Calculated properties

optB88-vdW run on 4H-zinc sulfide, [0001], [1-100] shear strain component = +1.8% finished: electron band mass = 0.16 mₑ [experimental value: unstrained ZnS (F-43m): electron mass = 0.2 m_e (infrared cyclotron resonance in pulsed fields)]
PBEsol run on Cd2ZnGe2O7 (space group P-42_1m, No. 113) finished: electron band mass = 0.23 mₑ
PBEsol run on AuIF6 (space group Fm-3m, No. 225) finished: electron band mass = 0.55 mₑ
PBEsol run on lithium gold iodide (Li3AuI4) (space group Amm2, No. 38) finished: electron band mass = 0.23 mₑ
AK13 run on ordered In0.5Al0.5As (space group P3m1, No. 156) finished: electron band mass = 0.14 mₑ
LDA run on ZnSb2O6 (space group C2/m) finished: electron band mass = 0.17 mₑ
SG4 run on Sc2GeO5 (space group C2/c, No. 15), -2% uniaxial deformation along [010] finished: electron band mass = 0.93 mₑ
rVV10 run on carbon tetrafluoride (space group C2/c, No. 15) finished: electron band mass = 0.67 mₑ
LDA run on C10H6Tl2F4N4 (space group C2/m), at 1 GPa finished: electron band mass = 1.80 mₑ
rVV10 run on C22H18O2 (space group P-1) (remark: doubtful) finished: electron band mass = 7.23 mₑ
rev-vdW-DF2 run on SnPtS3Se (space group Pm, No. 6) finished: electron band mass = 0.58 mₑ
HSE06+D3 run on NbSeSH (space group R3m, No. 160), -3% uniaxial deformation along [11-20] (remark: doubtful) finished: electron band mass = 0.62 mₑ
MS0 run on CdMg7S6Se2 (space group P3m1, No. 156) finished: electron band mass = 0.34 mₑ
r2SCAN+D3(BJ) run on C13H10N4S5 (space group C2, No. 5) finished: electron band mass = 1.50 mₑ
rev-vdW-DF2 run on BiSeI (space group P21/m), +0.5% biaxial strain in the (100) plane finished: electron band mass = 0.21 mₑ
HSE06 run on hexagonal LiO (space group P63/mmc) finished: electron band mass = 0.83 mₑ
TASK run on Zn4STe3 (space group P-43m) finished: electron band mass = 0.28 mₑ
LDA run on B3 beryllium telluride, -1.2% uniaxial deformation along [110] finished: electron band mass = 0.34 mₑ
mTASK run on Al7PAs2Sb4 (space group R3m), at 4 GPa finished: electron band mass = 0.33 mₑ
vdW-DF-C09 run on barium lead titanium oxide (Ba2PbTiO6) (space group Fm-3m, No. 225), (001) biaxial strain, ε = +1% (remark: doubtful) finished: electron band mass = 0.35 mₑ
PBEsol+D3(BJ) run on In3Al3P2As4 (space group P3m1), +0.75% biaxial strain in the (0001) plane finished: electron band mass = 0.07 mₑ
r2SCAN run on K4Cu2AsSb (space group Amm2), -3% uniaxial strain along [100], other dimensions held finished: electron band mass = 0.39 mₑ
r2SCAN+D3(BJ) run on As2SeSBr2 (space group Pm) finished: electron band mass = 0.43 mₑ
SG4 run on AgZnNbO4 (space group I-4), +1.5% biaxial strain in the (001) plane finished: electron band mass = 0.61 mₑ